First-principles data

| formula | symmetry | system | functional | remark | result | measured |
|---|---|---|---|---|---|---|
| Cd4HgSSe4 | R3m | - | DFT-HSE06 | - | lowest q = 0 optical phonon frequency ν_opt (minus sign if imaginary) 22.26 cm-1 | - |
| CoFe₂Ir₆Zr₃ | C2/m | - | DFT-HSE06 | doubtful: the cell isn't fully relaxed | net magnetic moment μ 0.9 μB/atom | - |
| NaLaOS | P4/nmm | - | BLYP | doubtful | directionally averaged hole effective mass (harmonic mean) 0.858 m_e | - |
| WMo2O8 | P-3m1 | - | DFT-r2SCAN | - | near-Fermi-level density of states (DOS, window half-width ≈ 0.4 eV) 0.270 states/eV per atom | - |
| BaCa2SeO6 | R-3 | -2% biaxial strain in the (0001) plane | PET-OMat-S (machine-learned potential) | - | mean atomic volume 14 Å³/atom | - |
| HfZrSn2As2 | P4mm | - | DFT-HSE06 | - | near-Fermi-level density of states (DOS, window half-width ≈ 0.2 eV) 0.383 states/eV per atom | - |
| In2Ga2As3Sb | Amm2 | on the lattice of In2Ga2P3Sb | DFT-HSE06 | - | calculated band gap 0.4 eV | - |
| PtHfS₃Se | Cm | - | optB86b-vdW | doubtful: it includes the strain energy of another functional's geometry | formation energy -1.0 eV per atom | - |
| GeSi7C2 | R3m | at 2 GPa | GFN1-xTB (tight binding) | - | mean atomic volume 18 Å³/atom | - |
| Ta₂MgO₆ | Imm2 | - | r2SCAN-L | - | calculated Eg^dir 3.239 eV | Ta2MgO6 (P42/mnm): band gap = 4.28 eV (absorption edge in optical transmission) |
| SrNbNO2 | I4cm | - | DFT-HSE06 | - | mean atomic volume 13 Å³/atom | - |
| Ni₄La₄As₂SbP | Imm2 | - | DFT-PBEsol | - | shear sound speed (polycrystalline) 2.443 km s⁻¹; θD from the mean sound velocity 298.2 K | - |
| Mg2Cu3Bi | R-3m | - | r2SCAN+D3(BJ)-ATM | - | mean atomic volume 18 Å³/atom | - |
| CdGa4Sb4Se | R3m | - | DFT-HSE06 | - | electron effective mass 0.04 m_e | - |
| wolframite-type WMgO₄ | - | - | DFT-PBEsol | - | formation energy -2.5 eV per atom | formation enthalpy = -1517 kJ/mol (298 K, Kubaschewski's thermochemical tables) |
| Al₅TaTi₂ | Pmm2 | - | DFT-HSE06 | - | formation energy -0.4 eV per atom | - |
| SnCdPb₂S₄ | R3m | - | DFT-r2SCAN | - | lowest q = 0 optical phonon frequency ν_opt (minus sign if imaginary) 28.14 cm-1 | - |
| ordered Cd₀.₅Mg₀.₅O | P6₃/mmc | - | MS2 | - | formation energy -1.3 eV per atom | - |
| Hf2TiS2Se4 | P3m1 | -1.5% biaxial strain in the (0001) plane | r2SCAN+D3(BJ) | - | mean atomic volume 23 Å³/atom | - |
| ZnBa₂O₂Br₂ | C2/m | - | HISS+SOC | - | mean atomic volume 25 Å³/atom | - |
| Hf2Ge2SeS | P4mm | - | DFT-HSE06 | - | mean atomic volume 18 Å³/atom | - |
| AlTi₃C | Pm-3m | - | DFT-r2SCAN | - | lowest q = 0 optical phonon frequency ν_opt (minus sign if imaginary) 222.2 cm-1 | - |
| WMo | Fd-3m | - | EAM (force field) | - | mean atomic volume 16 Å³/atom | - |
| PdTa | P4/mmm | - | DFT-r2SCAN | - | ρλ figure of merit for basal-plane transport 7.159 10⁻¹⁶ Ω m²; bulk resistivity × MFP, c direction 7.518 10⁻¹⁶ Ω m² | - |
| In₂MgSr₃ | P4/mmm | - | PET-OMat-S (machine-learned potential) | - | formation energy -0.3 eV per atom | - |
| KBr₂ | C2/m | +4.5% biaxial strain in the (100) plane, other dimensions held | DFT-HSE06 | - | calculated Eg^dir 3.341 eV; strain energy Es 11.64 meV atom⁻¹; average in-plane stress (tensile positive) 0.904 GPa | - |
| AuK₃CsCl₃ | Pm-3m | - | DFT-HSE06 | - | formation energy -1.6 eV per atom | - |
| HgCaAs | P-1 | - | DFT-r2SCAN | - | frequency of the highest optical mode at Γ in the computed cell 195.9 cm-1 | - |
| CoTiSi | P-62m | +2.4% uniaxial strain along [11-20] | rSCAN | - | near-Fermi-level density of states (DOS, window half-width ≈ 0.2 eV) 0.715 states/eV per atom | - |
| Cu₄W | I4/mmm | - | DFT-PBEsol | - | B0 196 GPa | - |
| HfPd2Ag | I4/mmm | - | DFT-r2SCAN | - | near-Fermi-level density of states (DOS, window half-width ≈ 0.2 eV) 0.358 states/eV per atom; mean Fermi velocity ⟨vF⟩ 5.740 10⁵ m/s | - |
| AlLaLi₂O₄ | I-42m | +2.4% biaxial strain in the (110) plane | DFT-r2SCAN | - | strain energy Es 6.783 meV atom⁻¹; average in-plane stress (tensile positive) 3.841 GPa | - |